We ran GGA-PBEsol on PtBaSO6 (P312) (remark: without LO-TO splitting) and found that its highest zone-center phonon is 730 cm-1.
When Ca2Co4B4ON (Cmmm) (-2.4% uniaxial strain along [100]) is calculated with GGA-PBEsol (remark: without LO-TO splitting), the highest zone-center phonon is 1196 cm-1.
When ZnCaBa (P4/nmm) is calculated with HSE06 hybrid DFT (remark: without LO-TO splitting), the highest zone-center phonon is 160 cm-1.
We ran GGA-PBEsol on HgHfS2 (R-3m) (remark: without LO-TO splitting) and found that its highest zone-center phonon is 329 cm-1.
When Li3PO4 (I-42m) is calculated with r2SCAN meta-GGA (remark: without LO-TO splitting), the highest zone-center phonon is 1010 cm-1. Experiment gives Li3PO4 (Pnma) a highest zone-centre phonon of 1153 cm⁻¹ (powder, infrared absorption).
When Mo2SSe2Te (Pm) is calculated with r2SCAN+D3(BJ) (remark: without LO-TO splitting), the highest zone-center phonon is 403 cm-1.
When Sn2GeSi5 (P3m1) (+0.8% (0001) biaxial strain) is calculated with HSE06 hybrid DFT (remark: without LO-TO splitting), the highest zone-center phonon is 467 cm-1.
When GaRhZr4 (I422) is calculated with HSE06 hybrid DFT (remark: without LO-TO splitting), the highest zone-center phonon is 240 cm-1.
We ran GGA-PBEsol on In2NP (P3m1) (+1.5% (0001) biaxial strain) (remark: without LO-TO splitting) and found that its highest zone-center phonon is 523 cm-1.
When ZnCd4Mg2S7 (R3m) is calculated with r2SCAN meta-GGA (remark: without LO-TO splitting), the highest zone-center phonon is 398 cm-1.
We ran r2SCAN meta-GGA on Pb2Zn3S3Se2 (R3m) (remark: without LO-TO splitting) and found that its highest zone-center phonon is 299 cm-1.
When LaAuSn (P63mc) (-2% biaxial strain in the (0001) plane) is calculated with PET-OMat-S (machine-learned potential) (remark: without LO-TO splitting), the highest zone-center phonon is 158 cm-1.
When AlSb (P63/mmc) is calculated with DFT-LDA (remark: without LO-TO splitting), the highest zone-center phonon is 269 cm-1. Experiment gives AlSb (F-43m) a highest zone-centre phonon of 319 cm⁻¹ (infrared reststrahlen reflectivity).
We ran MEAM (force field) on Ni5Co (P4/mmm) (-1.6% [110] uniaxial strain) (remark: without LO-TO splitting) and found that its highest zone-center phonon is 320 cm-1.
When Cs2O8IBr (I-4m2) (+0.5% (001) biaxial strain) is calculated with r2SCAN+D3(BJ)-ATM (remark: without LO-TO splitting), the highest zone-center phonon is 893 cm-1.
We ran r2SCAN meta-GGA on Cu2Sr (P6/mmm) (constrained to the SrZn2 lattice) (remark: without LO-TO splitting) and found that its highest zone-center phonon is 120 cm-1.
When Pb2CsFrF6 (Fm-3m) (-0.8% (111) biaxial strain) is calculated with B3LYP (remark: without LO-TO splitting), the highest zone-center phonon is 408 cm-1.
When Al8P5Sb3 (Pm) (+2.25% biaxial strain in (010), no Poisson relaxation) is calculated with MACE-MPA-0+D3(BJ) (machine-learned potential) (remark: without LO-TO splitting), the highest zone-center phonon is 397 cm-1.
We ran GGA-PBEsol on Ba4PBiO (I4mm) (remark: without LO-TO splitting) and found that its highest zone-center phonon is 290 cm-1.
When Al2Se5 (I4/m) (+0.5% (001) biaxial strain) is calculated with GGA-PBEsol (remark: without LO-TO splitting), the highest zone-center phonon is 400 cm-1.
We ran r2SCAN meta-GGA on LaAuZn2Ga (I-4m2) (remark: without LO-TO splitting) and found that its highest zone-center phonon is 213 cm-1.
When Zn2LiNi2Ca (P-3m1) is calculated with GGA-PBEsol (remark: without LO-TO splitting), the highest zone-center phonon is 384 cm-1.
When Mg2Si (Fm-3m) (+3% (110) biaxial strain) is calculated with r2SCAN meta-GGA (remark: without LO-TO splitting), the highest zone-center phonon is 281 cm-1. Measurements on unstrained Mg2Si (Fm-3m) find a highest zone-centre phonon of 267 cm⁻¹ (at 300 K).
When Zn5MgO6 (P-3m1) (at a pressure of 6 GPa) is calculated with r2SCAN meta-GGA (remark: without LO-TO splitting), the highest zone-center phonon is 640 cm-1.